DFT results

InTe [P6$_{3}$/mmc, no. 194] by r2SCAN+rVV10 → average volume per atom 36 Å3/atom [lab value: InTe (Fm-3m): volume = 29.22 Å³/atom (diffraction)]
Sr$_{2}$AlTaO$_{6}$ [P4/mmm, no. 123], biaxially strained by +0.75% in the (110) plane by PBEsol → average volume per atom 12 Å3/atom
TiNi$_{4}$As$_{2}$ [P4$_{2}$/mnm, no. 136] by PBE → average volume per atom 13 Å3/atom
Sr$_{2}$HfZrO$_{6}$ [I4/m, no. 87], biaxially strained by -1% in the (110) plane by MACE-MPA-0+D3(BJ) (machine-learned potential) → average volume per atom 14 Å3/atom
monoclinic WO3 [P21/c], -1% uniaxial strain along [100] by PBE → average volume per atom 14 Å3/atom [lab value: unstrained WO3 (P21/c): volume = 13.24 Å³/atom (diffraction)]
Ag$_{3}$Cu$_{3}$SnSb [Pmm2, no. 25] by PBE → average volume per atom 17 Å3/atom
MoWO$_{5}$ [I4mm, no. 107], pressurized to 10 GPa by rev-vdW-DF2 → average volume per atom 16 Å3/atom
Ge$_{2}$Sb$_{2}$Te$_{5}$ [Cm, no. 8], biaxially strained by +2% in the (001) plane by rev-vdW-DF2 → average volume per atom 33 Å3/atom
In$_{3}$GaSe$_{3}$S [P3m1, no. 156], biaxially strained by -2.4% in the (0001) plane by PBE+D3(BJ) → average volume per atom 26 Å3/atom
GeGa$_{2}$Sb$_{2}$Te$_{7}$ [P3m1, no. 156] by rev-vdW-DF2 → average volume per atom 29 Å3/atom
Yb [Fm$\bar{3}$m, no. 225] by PBE → average volume per atom 35 Å3/atom [lab value: volume = 41.28 Å³/atom (diffraction)]
MnZn [Pm$\bar{3}$m, no. 221] by optB86b-vdW → average volume per atom 13 Å3/atom [lab value: volume = 14.47 Å³/atom (diffraction)]
NaSi$_{2}$ [P4$_{1}$32, no. 213] by r2SCAN → average volume per atom 21 Å3/atom
Nb2CGe [R-3m] by r2SCAN → average volume per atom 15 Å3/atom
Ti$_{2}$Nb$_{3}$N$_{5}$ [P$\bar{6}$m2, no. 187], biaxially strained by +1.6% in the (0001) plane by r2SCAN → average volume per atom 11 Å3/atom
Mg$_{3}$Zn$_{4}$O$_{7}$ [Cm, no. 8], Cm-ordered, unlike-pair fraction 43% by rigid-ion Morse (force field) → average volume per atom 12 Å3/atom
Zn$_{6}$S$_{5}$Se [P3m1, no. 156], biaxially strained by -3% in the (0001) plane by Stillinger-Weber (force field) → average volume per atom 20 Å3/atom
Li$_{2}$TaNbO$_{6}$ [R3, no. 146] by PBE → average volume per atom 11 Å3/atom
La$_{2}$O$_{2}$Se [P$\bar{3}$m1, no. 164], biaxially strained by -3% in the (0001) plane by PET-OMat-S (machine-learned potential) → average volume per atom 20 Å3/atom [lab value: unstrained La2O2Se (P-3m1): volume = 20.44 Å³/atom (diffraction)]
Mo6IrPt [Pm-3] by PBE → average volume per atom 16 Å3/atom
AlB2-type VB$_{2}$ by r2SCAN → average volume per atom 8 Å3/atom [lab value: volume = 7.93 Å³/atom (295 K, diffraction)]
CuIn$_{2}$Al$_{3}$O$_{8}$ [Cm, no. 8], biaxially strained by -0.8% in the (001) plane by SevenNet-l3i5 (machine-learned potential) → average volume per atom 11 Å3/atom
Sn$_{3}$SSe$_{2}$ [Fmmm, no. 69] by PET-MAD-S 1.6 (machine-learned potential) → average volume per atom 27 Å3/atom
Co2AlGa [Fm-3m] by PBEsol → average volume per atom 11 Å3/atom